Calculated properties

Task: estimate the DD-r2SCANH result for gamma-Mg2GeO4 (+1% isotropic strain within the (001) plane).
Answer: calculated band gap 6.95 eV
In the lab, Mg2GeO4 (spinel, Fd-3m) shows an optical gap of 5.1 eV (film, spectroscopic ellipsometry).

Q: What does HSE give for Al3Pd2Ba [P6/mmm, No. 191] (cell parameters taken from BaCu2Al3)?
A: The calculated band gap is 0.00 eV.

Task: estimate the LDA (VWN) result for InZr5 [Cmmm, No. 65].
Answer: calculated band gap 0.00 eV

Task: estimate the WC result for phi-In2Ag [I4/mcm, No. 140].
Answer: calculated band gap 0.00 eV
In the lab, In2Ag (I4/mcm) shows a band gap of 0 eV (C16, a metal, no gap).

Task: estimate the HSE12 result for CuMo4Nb3 [I4/mmm, No. 139].
Answer: calculated band gap 0.00 eV

Task: estimate the HSE result for Pt3CoFe2 [P2/m, No. 10].
Answer: calculated band gap 0.00 eV

Task: estimate the HSE result for NaBaAgVSe4 [I-4] (remark: doubtful).
Answer: calculated band gap 0.89 eV

Q: What does HSE give for MoP2 [C2/m, No. 12] (cell parameters taken from NbP2)?
A: The calculated band gap is 0.00 eV.
In the lab, unstrained MoP2 (orthorhombic Cmc21) shows a band gap of 0 eV (metallic, no gap).

Q: What does HSE give for Sn2FeLiO6 [R3, No. 146] (remark: not the ground state)?
A: The calculated band gap is 3.68 eV.

Q: What does LMBJ give for K2MgH3F [Immm] (at 6 GPa)?
A: The calculated band gap is 7.15 eV.

Q: What does BLYP give for ordered Hg0.6Zn0.4Te [I-4m2, No. 119] (uniaxial strain ε = -1.2% along [001])?
A: The calculated band gap is 0.00 eV.

Task: estimate the M08-HX result for Hg3K3Rb3Te2Se [Imm2, No. 44] (pressure: 4 GPa).
Answer: calculated band gap 4.56 eV

Task: estimate the HSE result for RuAl2 [Fddd] (-2% biaxial strain in the (001) plane).
Answer: calculated band gap 0.45 eV
In experiments on unstrained RuAl2 (Fddd), the band gap is 0.3 eV (polycrystal, 95% dense, Arrhenius fit of resistivity above 500 K).

Q: What does HSE give for Ni2RuV [P4/mmm, No. 123]?
A: The calculated band gap is 0.00 eV.

Q: What does HSE give for ordered ZnSe0.5Te0.5 [R3m, No. 160]?
A: The calculated band gap is 1.53 eV.
Experimentally, ZnSe0.5Te0.5 (alloy, F-43m) has a band gap of 2.12 eV.

Q: What does HSE give for NdCsS2 [R-3m, No. 166]?
A: The calculated band gap is 2.95 eV.

Q: What does HSE give for CuHf3 [P4/mmm, No. 123] (cell parameters taken from Hf3Pd)?
A: The calculated band gap is 0.00 eV.

Task: estimate the HISS result for AlInGa2Sb3As [Cm].
Answer: calculated band gap 1.00 eV

Q: What does DFT-LDA give for Ni2GaAl [Fm-3m]?
A: The calculated band gap is 0.00 eV.

Task: estimate the HSE12s result for CuPt-ordered Ga0.5Al0.5As (+0.75% isotropic strain within the (0001) plane).
Answer: calculated band gap 1.67 eV

Task: estimate the GAM result for Si2SO3 [C2, No. 5].
Answer: calculated band gap 4.88 eV

Q: What does DD-RSH-CAM give for wurtzstannite ZnCu2SiSe4?
A: The calculated band gap is 2.17 eV.
Experimentally, it has a band gap of 2.35 eV (roughly, a direct gap, at room temperature, by electrolyte electroreflectance, on a single crystal).

Task: estimate the DFT-LDA result for Be2PN3 [Cmc21, No. 36] (pressure: 10 GPa).
Answer: calculated band gap 4.75 eV

Q: What does QSGW give for BiAlScLiO6 [R3, No. 146]?
A: The calculated band gap is 3.96 eV.

Task: estimate the HSE result for CuCsS [Cmcm, No. 63].
Answer: calculated band gap 2.72 eV

Q: What does HSE give for AgPbAlTe3 [Cm] (on the lattice of AgCdAlTe3)?
A: The calculated band gap is 1.10 eV.

Task: estimate the DFT-LDA result for ScAgCuIn [F-43m] (-1% biaxial strain in the (001) plane).
Answer: calculated band gap 0.00 eV

Q: What does DD-RSH-CAM give for zincblende CdTe?
A: The calculated band gap is 1.73 eV.
When it is measured, the band gap is 1.45 eV (298 K).

Q: What does HSE give for ordered Si0.5Ge0.5 [P-6m2, No. 187] (+2.4% shear deformation between [0001] and [11-20])?
A: The calculated band gap is 0.91 eV.
In experiments on Si0.5Ge0.5 (alloy, amorphous), the optical gap is 1.45 eV (film, hydrogenated a-Si,Ge:H, about 50 at.% Ge, glow discharge, Tauc plot).

Task: estimate the PBEsol+DMFT result for MoC [P21/m, No. 11].
Answer: calculated band gap 0.00 eV
In the lab, MoC (phase not stated) shows a band gap of 0 eV (a metal, no gap).

Q: What does HSE give for Sr2N2H [C2/c, No. 15]?
A: The calculated band gap is 0.00 eV.

Q: What does LMBJ give for AuRb2H5 [I4mm, No. 107]?
A: The calculated band gap is 2.82 eV.